Computed values

| crystal | space group | case | functional | remark | result | measured |
|---|---|---|---|---|---|---|
| SrAgSb | P-6m2, #187 | - | PBEsol | - | bulk modulus 49 GPa | - |
| NbMn4Mg | F-43m | - | MACE-MPA-0 (machine-learned potential) | - | bulk modulus 146 GPa | - |
| Heusler NbRu2Al | - | under uniaxial strain of +1% in the [111] direction | r²SCAN | - | unit-cell edge length a 6.164 Å; density 9.136 g cm⁻³; average nearest-neighbour interatomic distance 2.661 Å; shortest Al–X distance (X in the first shell) 2.661 Å; longest Al–neighbour distance in the first coordination sphere 2.692 Å; mean transverse normal strain -0.275 % | unstrained NbRu2Al (Fm-3m): a = 6.135 Å (diffraction) |
| scandium orthotantalate (ScTaO4) | I41/a, #88 | - | HSE06 | - | theoretical band gap 5.50 eV | - |
| Ba10CaLa | I4/mmm, #139 | - | PBEsol | - | volume 53.6 A^3/atom | - |
| HfFeS2 | P-31m | - | rSCAN | not the ground state | net magnetization 0.61 μB per atom | - |
| ditantalum carbide (Ta2C) | R-3m, #166 | - | LDA | - | volume 13.4 A^3/atom | Ta2C (P-3m1): volume = 13.77 Å³/atom (293 K, diffraction) |
| zinc silicon diphosphide (ZnSiP2) | Pna21, #33 | - | PBEsol | - | ΔH_f -0.31 eV/atom | ZnSiP2 (I-42d): formation enthalpy = -123.9 kJ/mol |
| In3GaS3Se3 | R3, #146 | - | r²SCAN | doubtful: so small a gap may close between the k-points | theoretical band gap 0.05 eV | - |
| Li2Al2S3Se | C2, #5 | - | PET-OMat-S+D3(BJ) (machine-learned potential) | - | VRH shear modulus G 22.24 GPa; E_VRH 57.95 GPa; maximum zone-centre vibrational frequency of the computational cell 435.9 cm-1; isotropic Poisson ratio (VRH) 0.303; aggregate compressional wave velocity V_P 5.572 km s⁻¹; polycrystalline transverse sound velocity 2.965 km s⁻¹ | - |
| BaSr2Bi2 | P-3m1, #164 | - | PBEsol | - | ΔH_f -0.93 eV/atom | - |
| LiScRhSb | F-43m | - | PBEsol | - | hole effective mass m_h* harmonically averaged over directions 0.377 mₑ; VRH shear modulus G 62.23 GPa; E_VRH 159.0 GPa; elastic stiffness coefficient c11 170.4 GPa; elastic stiffness coefficient c12 93.77 GPa | - |
| YGdAl4 | F-43m, #216 | - | HSE06 | - | theoretical band gap 0.00 eV | - |
| V2STe3 | P-3m1 | - | LDA+SOC | - | net magnetization 0.23 μB per atom | - |
| MnAu2 | I4/mmm, #139 | - | BLYP | - | volume 18.2 A^3/atom | - |
| Sr2Au4ZnGaIn2 | C222, #21 | - | HSE06 | - | ΔH_f -0.53 eV/atom | - |
| TlTaF6 | Fm-3m | - | SevenNet-l3i5 (machine-learned potential) | - | frequency of the lowest Γ-point optical mode (negative values denote imaginary frequencies) -31.12 cm-1 | - |
| Li3CoO4 | Cmmm | on the lattice of Li3IrO4 | HSE06 | - | net magnetization 0.25 μB per atom | - |
| Mg6PtAg | I4/mmm, #139 | - | HSE06 | - | D(E) averaged from about 0.2 eV below to about 0.2 eV above E_F 0.245 states/eV per atom | - |
| CdHg3Te4 | Amm2 | - | PET-OMat-S (machine-learned potential) | without LO-TO splitting | highest Γ-point phonon frequency 131 cm-1 | - |
| Pt2B | P63/mmc, #194 | biaxially strained by +2.25% in the (0001) plane, cell otherwise fixed | HSE06 | without LO-TO splitting | highest Γ-point phonon frequency 474 cm-1 | - |
| CsRb2TlCl6 | R3, #146 | - | r2SCAN+SOC | - | theoretical band gap 3.06 eV | - |
| MgSc3Cu2 | P4/mmm, #123 | same cell size and shape as MgSc3Ru2 | OFR2 | - | D(E) averaged from about 0.2 eV below to about 0.2 eV above E_F 0.673 states/eV per atom | - |
| Ga3AlBAs5 | Imm2, #44 | - | PBEsol | - | frequency of the lowest Γ-point optical mode (negative values denote imaginary frequencies) 59.59 cm-1; direction-averaged lattice contribution to the thermal conductivity at 300 K 20.54 W m⁻¹ K⁻¹; κ_l,avg (300 K, no isotope scattering) 20.84 W m⁻¹ K⁻¹ | - |